DFT-HSE06 predicts that Ca3V2O8 (space group C2) (on the lattice of Sr3V2O8) has a calculated E_gap of 5.1 eV. In experiments on unstrained Ca3V2O8 (R3c), the optical gap is 3.55 eV (powder, UV-vis diffuse reflectance onset).

PET-OMat-S (machine-learned potential) gives CrZr2NbN4 (space group I-4m2) a lowest optical-branch frequency at the BZ center (negative for an imaginary mode) of 87.79 cm-1.

DFT-r2SCAN gives Sr2PdH4 (space group I4/mmm) (on the lattice of Ca2PdH4) a mean NN distance of 2.020 angstrom and a mean bond length between the Sr site and its 8 nearest neighbours of 2.414 angstrom.

rVV10 predicts that COSe (space group R3m) has a lowest optical-branch frequency at the BZ center (negative for an imaginary mode) of 89.80 cm-1.

DFT-PBEsol predicts that orthorhombic ordered W0.5Mo0.5Pt (space group Cmmm) has a DOS within ~0.2 eV of EF of 0.816 states/eV per atom, an average Fermi velocity of 3.891 10⁵ m/s, a shear modulus (VRH average) of 162.1 GPa, an E_VRH of 415.2 GPa, a Voigt-Reuss-Hill Poisson ratio ν_VRH of 0.281 and a longitudinal acoustic velocity (polycrystalline average) of 5.355 km s⁻¹.

DFT-PBEsol predicts that tetragonal AgCoTi6 (space group I4/mmm) has a second-order elastic constant C33 of 152.8 GPa, a second-order elastic constant C44 of 77.47 GPa, a Voigt-Reuss-Hill Poisson ratio ν_VRH of 0.332, a longitudinal acoustic velocity (polycrystalline average) of 5.781 km s⁻¹, a vt (polycrystal) of 2.899 km s⁻¹ and a Debye temperature from elastic wave velocities of 388.4 K.

r2SCAN+D3(BJ) gives trigonal Pt2ZrS3Se3 (space group P3m1) a V/N of 21 Å³/atom.

DFT (LDA) predicts that tetragonal AlAuS2 (space group P42/m) (remark: doubtful) has a hole conductivity effective mass (directional harmonic mean) of 1.422 m_e.